Computed values

Q: What does HSE12s give for the (110) surface of Ni4Cu (I4/m) (11.7 Å film) (remark: doubtful: the cells may be in different spin or electronic states, so their differences needn't come from the stated change)?
A: The net moment is 0.76 μB/atom.

Q: What does r2SCAN give for a (110) slab of BiTeS (C2/m) (8.2 Å thick) (remark: doubtful: it includes the strain energy of another functional's geometry)?
A: The surface energy is 0.24 J/m2.

Task: estimate the HSE06 result for Cr incorporated on the vanadium sublattice (Cr_V) in scheelite-type VScO4 (I4_1/a) (1 of 4 replaced) (remark: doubtful).
Answer: theoretical widest gap near the Fermi level 2.473 eV
In experiments on undoped VScO4 (I41/amd), the optical gap is 3.49 eV (77 K, lowest band of the luminescence excitation spectrum).

Task: estimate the PBEsol result for a (100) slab of Pd5V (Cmmm) (7.7 Å thick).
Answer: density of states within about 0.2 eV of the Fermi level 1.025 states/eV per atom, spin polarisation near the Fermi level 30.30 % and largest spin moment on one atom 0.666 μB

Q: What does r2SCAN give for a neutral Na vacancy in NaLuRuH6 (F-43m) (36-atom cell)?
A: The net spin moment of the cell is 1 μB and the largest spin moment on one atom is 0.222 μB.

Q: What does r2SCAN give for the (10-11) surface of Fe3SnGe (R-3m) (17.0 Å film) (remark: doubtful)?
A: The surface energy is 1.20 J/m2.

Q: What does WC give for In2MgSiO6 (I4/m) (remark: doubtful)?
A: The hole mass (harmonic mean over directions) is 2.399 m_e.

Q: What does HSE06+D3(BJ) give for a neutral vacancy on the Te sublattice (VTe) (next to 1 In) in InBiTe3 (P-1) (30-atom supercell)?
A: The theoretical widest gap near the Fermi level is 1.096 eV and the theoretical gap between filled and empty levels is 1.096 eV.

Task: estimate the HSE06 result for a (110) slab of NiPd2Co2 (I4mm) (7.4 Å thick).
Answer: theoretical band gap 0.00 eV

Q: What does HSE06 give for the (101) surface of scheelite-type CaMoO4 (I41/a) (4.7 Å film)?
A: The theoretical smallest direct gap is 6.112 eV.
Measurements on bulk CaMoO4 (tetragonal scheelite, I41/a) find a band gap of 3.79 eV (powder, UV-vis diffuse reflectance).

Q: What does HSE06 give for a (100) slab of YSrSe2F (P4/nmm) (4.1 Å thick)?
A: The theoretical smallest direct gap is 2.899 eV.

Task: estimate the HSE06 result for a two-dimensional (2D) nanosheet of Pb2FeC6N6 (P-3) (1 layer thick).
Answer: theoretical band gap 4.72 eV

Q: What does r2SCAN give for Na incorporated on the Sr sublattice (NaSr) in In4Sr2Ba3 (P-3m1) (1 of 8 replaced)?
A: The density of states within about 0.4 eV of the Fermi level is 0.725 states/eV per atom.

Task: estimate the r2SCAN+rVV10 result for Co substituting for Pt in Ba6PtNi (P-31c) (1 in 4).
Answer: substitution energy 3.60 eV

Q: What does r2SCAN+D4 give for a (010) slab of ordered Cd0.25Zn0.75Te (Cm) (10.9 Å thick) (remark: doubtful: it includes the strain energy of another functional's geometry)?
A: The surface energy is 0.37 J/m2.

Task: estimate the rev-vdW-DF2 result for CuBaBSe3 (C2/m) (remark: doubtful: it includes the strain energy of another functional's geometry).
Answer: energy of formation -0.72 eV/atom